[DD-r2SCANH with spin-orbit coupling] monoclinic HfO4Zr (P21/c): calculated energy band gap = 6.24 eV
[GGA-PBEsol] tetragonal BC2Y2 (I4/mmm): B0 = 123 GPa
[HSE] hexagonal AgGeLa3S7 (P63): smallest HSE06 direct gap between the first and second conduction bands near the band edge (up to 5 eV) = 0.37 eV
[r2SCAN+rVV10] rhombohedral HoRh3Si7 (R-3c), (11-26) facet: E_vac − EF = 4.63 eV
[r2SCAN+U] trigonal MnO6PdS (P-31c): largest atomic magnetic moment = 4.28 μ_B, saturation magnetisation μ_0M_s = 0.00 T, min(E_non-FM) − EFM = -4 meV per magnetic atom
[r²SCAN] orthorhombic BaN8Si6 (Imm2): net magnetic moment μ = 0.00 μB/atom
[r²SCAN] hexagonal IrSb2Zr6 (P-62m): net magnetic moment μ = 0.00 μB/atom
[HSE] orthorhombic Cd2HgMgS4 (Pmn21): calculated energy band gap = 2.31 eV
[Boltzmann transport at a constant relaxation time (r2SCAN's bands fitted to HSE06's, with spin-orbit coupling)] monoclinic In6Se7 (P21/m), temperature: 600, bands: hse06, doping: 19: n-type Seebeck coefficient S (10¹⁹ cm⁻³, 600 K, CRTA) = -265 uV/K, electron conductivity effective mass at 600 K and a carrier concentration of 10¹⁹ cm⁻³ = 0.34 m₀, n-type complexity factor Nv*K* at 600 K and n = 10¹⁹ cm⁻³ = 1.3, power factor S²σ at optimal electron doping at 600 K for a relaxation time of 10 fs = 16.9 μW/(cm K²), maximum n-type power factor along the best axis at 600 K (τ = 10 fs) = 22.1 μW/(cm K²), ratio of the maximum n-type power factor along the best axis to the worst-axis power factor at the same carrier concentration and 600 K = 2.1
[r2SCAN+U] monoclinic B4NbNi11O20 (C2/c): density = 5.38 g cm⁻³, energy relative to the most stable decomposition products = -7 meV per atom
[Boltzmann equation in r2SCAN+U] monoclinic NiO6Si2Zn (C2/c): off-diagonal share of the phonon thermal conductivity at 300 K in an r2SCAN+U BTE calculation = 6.71 %, r2SCAN+U BTE mode-averaged phonon linewidth normalized by frequency at 300 K = 1.77 %
[r²SCAN] rhombohedral Cd2O6SbSc (R3): rigidity modulus = 80 GPa, E = 207 GPa
[r²SCAN] iseite (Mn2Mo3O8): rigidity modulus = 62 GPa, E = 167 GPa
[AMSET without the carriers' screening of phonons (r2SCAN's bands fitted to HSE06's, with spin-orbit coupling)] monoclinic Na2S3Zr (C2/m): AMSET electron drift mobility at T = 600 K = 5 cm2/V·s, maximum n-type power factor at 600 K (AMSET) = 4.2 μW/(cm K²), AMSET-predicted Seebeck coefficient α at 600 K for 10¹⁹ cm⁻³ electron doping = -412 uV/K, peak dimensionless figure of merit for electron carriers at 600 K with an assumed phonon thermal conductivity κph = 0.22, AMSET electron mobility along the second-best axis at 600 K = 5 cm2/V·s, inverse electron lifetime due to polar phonons in the impurity-free crystal at 600 K = 362.0 per ps
[r2SCAN with the gap of HSE06, with independent particles] Cu2MgIn2S5 (C2221): thin-film extinction coefficient (k) at λ = 248 nm = 0.80, film RI at 248 nm = 2.72
[r²SCAN] VCu (P21/m): largest atomic magnetic moment = 1.36 μ_B, saturation magnetisation μ_0M_s = 0.00 T, modulus of the electron spin polarization P(EF) = 0.00 %, min(E_non-FM) − EFM = -78 meV per magnetic atom
[r2SCAN+rVV10] orthorhombic Bi2MoO6 (Pca21), (011) facet: surface energy = 0.84 J m⁻²
[r2SCAN, intrinsic part, bands filled at 300 K] hexagonal AsCZr2 (P63/mmc): σSH (r2SCAN, spin ∥ spin current) = 5 ħ/e S/cm, intrinsic spin Hall conductivity calculated with r²SCAN = -95 ħ/e S/cm
[r²SCAN] rhombohedral CaF6Ni (R-3): density = 3.46 g cm⁻³, energy relative to the most stable decomposition products = -95 meV per atom, cohesive energy Ec = 4.18 eV per atom
[r2SCAN+D4] orthorhombic As2Se5Te (Cmcm): volume per atom = 28.6 A^3/atom
[r²SCAN] rhombohedral Co8NbZr3 (R3m), (10-17) facet: surface energy = 2.41 J m⁻²
[Boltzmann transport at a constant relaxation time (r2SCAN's bands fitted to HSE06's, with spin-orbit coupling)] monoclinic BiS6Sc3 (P21/m), temperature: 900, bands: hse06, doping: 19: n-type Seebeck coefficient S (10¹⁹ cm⁻³, 900 K, CRTA) = -477 uV/K, electron conductivity effective mass at 900 K and a carrier concentration of 10¹⁹ cm⁻³ = 3.25 m₀, n-type complexity factor Nv*K* at 900 K and n = 10¹⁹ cm⁻³ = 0.3, power factor S²σ at optimal electron doping at 900 K for a relaxation time of 10 fs = 8.0 μW/(cm K²), maximum n-type power factor along the best axis at 900 K (τ = 10 fs) = 19.6 μW/(cm K²), ratio of the maximum n-type power factor along the best axis to the worst-axis power factor at the same carrier concentration and 900 K = 10.9
[a fit to the RPA's screening (on r2SCAN's bands)] cubic MgTe (F-43m): screening parameter μ = 1.09 Å⁻¹
[B3LYP] CdZn2O3 (Cc): net magnetic moment μ = 0.00 μB/atom
[r²SCAN] cubic AgCr2Se4 (Fd-3m), (100) facet: surface energy = 0.61 J m⁻²
[a learned potential, harmonic, on a structure that the potential relaxed and DFT didn't] cubic RhV7 (Im-3m): frequency of the softest zone-centre optic mode with a machine-learning interatomic potential (negative when imaginary) = 153 cm^-1, highest Γ-point phonon frequency without LO-TO splitting (machine-learning potential) = 296 cm^-1, lowest phonon frequency at cell-doubling wavevectors from a machine-learning potential (negative if imaginary) = 104 cm^-1, wavenumber of the largest imaginary mode from a machine-learned force field (written as negative, 0 if absent) = 0 cm^-1, highest phonon frequency from a machine-learned interatomic potential = 310 cm^-1, average phonon frequency from a machine-learning interatomic potential = 213 cm^-1
[r²SCAN] tetragonal CNZr4 (I41md), (100) facet: E_vac − EF = 3.30 eV
[r2SCAN+rVV10] perovskite HoO3Sc: volume per atom = 12.0 A^3/atom [expt.: volume 12.26 Å³/atom (diffraction)]
[Boltzmann equation in r2SCAN+U] monoclinic In2O7V2 (C2/m) (remark: without scattering by spins): lattice thermal conductivity anisotropy κ_max/κ_min at 300 K (r2SCAN+U, BTE) = 1.08, minimum over directions of the lattice thermal conductivity κl at 300 K from Boltzmann transport using r2SCAN with a Hubbard U correction = 4.35 W m-1 K-1, κl,avg (300 K, phonon BTE, r2SCAN+U) = 4.49 W m-1 K-1
[r²SCAN] orthorhombic NiTe2V (Pmna): calculated energy band gap = 0.00 eV
[r²SCAN] tetragonal BNd2Pd4Rh2 (P4/mmm), (001) facet: surface energy = 1.72 J m⁻²
[r²SCAN] orthorhombic Ga2MgZn (Pnma): B0 = 66 GPa